DFT results

compound  space group  system  method  remark  result  measured
Cs2SrPbCl6  Fm-3m  -  PBEsol  doubtful: two programs disagree under PBEsol  direction-averaged hole mass mh (harmonic mean) 0.761 m_e  -
Pt4Sn3SiS4  P1  -  r2SCAN  -  theoretical energy band gap 0.83 eV  -
BaMgO2  Pnma  -  PBE0-1/3  -  theoretical energy band gap 6.26 eV  -
PdCu2Sn4  R-3m  -  LDA  doubtful: it includes the strain energy of another functional's geometry  ΔEf -0.17 eV per atom  -
AgGaSeTe  Cc  1.5 GPa  r2SCAN  -  atomic volume 26.9 Å3/atom  -
Be4Si3CN8  C2  -  PBEsol  without LO-TO splitting  top zone-centre optical mode 1023 cm^-1  -
CsLi2P  R-3m  on the lattice of CsLi2As  r2SCANh  -  theoretical minimum direct energy gap 1.510 eV  -
In2Ga5AlAs8  P3m1  -  PET-MAD-S 1.6 (machine-learned potential)  -  C44 28.99 GPa; Poisson's ratio from the Hill-averaged bulk and shear moduli 0.260; Vickers hardness (empirical model) 5.342 GPa; polycrystalline longitudinal sound velocity 4.598 km s⁻¹; transverse acoustic velocity vT in polycrystalline form 2.619 km s⁻¹; θD^el 299.4 K  -
CuVN2  R-3m  -  TM  -  near-Fermi-level density of states (DOS, window half-width ≈ 0.2 eV) 0.445 states/eV per atom; average vF 2.279 10⁵ m/s  -
hydrogen bromide phase III  Cmc21  1.5 GPa  rVV10  without LO-TO splitting  top zone-centre optical mode 2134 cm^-1  -
RbK2InCl4  P2/m  ε_biax = +0.75% in the (001) plane  PBEsol  -  frequency of the lowest Γ-point optical mode (negative values denote imaginary frequencies) 32.68 cm^-1; average electronic part of the relative permittivity 2.915; polarization-averaged long-wavelength refractive index 1.707  -
CaMgAgLa  F-43m  -  PET-OMat-S (machine-learned potential)  -  polycrystalline longitudinal sound velocity 3.522 km s⁻¹; transverse acoustic velocity vT in polycrystalline form 1.862 km s⁻¹; θD^el 202.3 K  -
Pt2NiGe  Fmmm  -  HSE06  doubtful: the average over energy may be far from the value at the Fermi level itself, and can even change the other way  near-Fermi-level density of states (DOS, window half-width ≈ 0.2 eV) 0.225 states/eV per atom  -
CaNiGeSi2  I4mm  -  r2SCAN  -  atomic volume 16.6 Å3/atom  -
Be3Zn5S8  P3m1  -  r2SCAN+D3(BJ)+SOC  doubtful: it includes the strain energy of another functional's geometry  ΔEf -1.07 eV per atom  -
MoNi4  I4/m  -  HSE12  -  near-Fermi-level density of states (DOS, window half-width ≈ 0.2 eV) 0.518 states/eV per atom  -
Ca6MgCd3Al2  I4mm  -  SevenNet-0 (machine-learned potential)  without LO-TO splitting  top zone-centre optical mode 187 cm^-1  -
AgC2N3  Pnma  +2% biaxial strain in the (001) plane  r2SCAN  -  lattice constant a 16.36 Å; unit-cell parameter b 3.611 Å; lattice parameter c 6.069 Å; volumetric mass density 3.221 g/cc; mean nearest-neighbor separation 1.339 Å; shortest bond length from C to its first coordination sphere 1.167 Å  AgC2N3 (Pnma): a = 16.133, b = 3.612, c = 5.983 Å (diffraction, on the paper's own axes)
BaCdAl  I4/mmm  -  PET-OMAD-S (machine-learned potential)  -  ΔEf -0.21 eV per atom  -
CsK2P  Fm-3m  -  BEEF-vdW  -  shear modulus (VRH average) 5.76 GPa; VRH Young's modulus 15.17 GPa; C11 20.91 GPa; C12 10.18 GPa; C44 6.04 GPa  -
Hf3Al2B4  R32  -  HSE06  -  theoretical energy band gap 0.00 eV  -
Sr3V2O6  I4/mmm  -  PBEsol+DMFT  -  maximum long-time d-shell magnetic moment in the paramagnetic phase 1.777 μ_B; max. instantaneous d moment 2.108 μ_B; quasiparticle mass enhancement factor m*/mb 5.714  -
w-aluminum nitride  -  ε_biax = -2.4% in the (11-20) plane  HSE06+BSE  -  real part of the complex refractive index at 589 nm with excitonic effects 2.193  unstrained AlN (P63mc): refractive index = 2.11 (at 1550 nm, 300 K)
LuTiGe4  Amm2  -  r2SCAN  without LO-TO splitting  top zone-centre optical mode 255 cm^-1  -